HSE06@PBE gives cubic perovskite BaZrO3 a calculated band gap of 5.01 eV. In the lab, it shows a band gap of 4.76 eV (cubic perovskite, UV-visible transmittance).